RPBE predicts that WMoSe3Te (space group P3m1, No. 156) has a calculated minimum direct band gap of 0.620 eV.
As measured, Ga0.25Al0.75As (alloy, F-43m) has a smallest direct gap of 2.42 eV (300 K, Schottky barrier photoresponse). HSE06@PBE predicts that ordered Ga0.25Al0.75As (space group Pm, No. 6) has a calculated minimum direct band gap of 1.753 eV.
DFT-HSE06 gives GeSb2S4 (space group R3m, No. 160) (remark: doubtful: the step to a band edge, which was taken from another method's bands, may not hold here) a calculated minimum direct band gap of 0.307 eV.
PBE+D3 predicts that PbSiS4 (space group I-4, No. 82) has a calculated minimum direct band gap of 1.007 eV.
GW (G₀W₀@PBE) gives CO2 (carbon dioxide) (space group P3121, No. 152) a calculated minimum direct band gap of 9.314 eV.
DFT-HSE06 gives La2PbSnO6 (space group R-3) (+2% biaxial strain in the (0001) plane, other dimensions held) a calculated minimum direct band gap of 3.946 eV.
DFT (LDA) gives Al3GaSb2As2 (space group Cmm2, No. 35) (+3.6% (001) biaxial strain) a calculated minimum direct band gap of 0.321 eV.
PBE0@PBE gives SnBi2Sb2Te7 (space group P3m1) (+0.8% biaxial strain in the (0001) plane) (remark: doubtful: the step to a band edge, which was taken from another method's bands, may not hold here) a calculated minimum direct band gap of 0.728 eV.
DFT-HSE06 predicts that ordered InP0.25As0.75 (space group P-43m, No. 215) (uniaxially strained by +1.6% along [111]) has a calculated minimum direct band gap of 0.334 eV.
Experimentally, GaN (hexagonal, P63mc) has a band gap of 3.4 eV. DFT (LDA) predicts that rock-salt GaN (space group Fm-3m) has a calculated minimum direct band gap of 2.996 eV.
As measured, WSSe (alloy, P63/mmc) has an optical gap of 1.77 eV (1 layer, micro-photoluminescence peak). MS2 gives WSSe (space group R3m) a calculated minimum direct band gap of 1.857 eV.
GW (G₀W₀@PBE) gives ordered Ga0.5Al0.5N (space group P3m1, No. 156) a calculated minimum direct band gap of 4.490 eV.
DFT-PBEsol predicts that LaY5Ta2O14 (space group C2/m) has a calculated minimum direct band gap of 3.583 eV.
HSEsol predicts that In4BSc3N8 (space group P3m1, No. 156) has a calculated minimum direct band gap of 1.318 eV.
In experiments on Al0.75Ga0.25N (alloy, wurtzite, P63mc), the band gap is 5.25 eV (film, 300 K, deep-UV photoluminescence). DFT (LDA) gives GaAl3N4 (space group Cm) (-1.2% biaxial strain in the (001) plane) a calculated minimum direct band gap of 3.761 eV.
GLLB-SC gives WMoSeTe3 (space group P3m1, No. 156) (-2.25% (0001) biaxial strain) a calculated minimum direct band gap of 1.186 eV.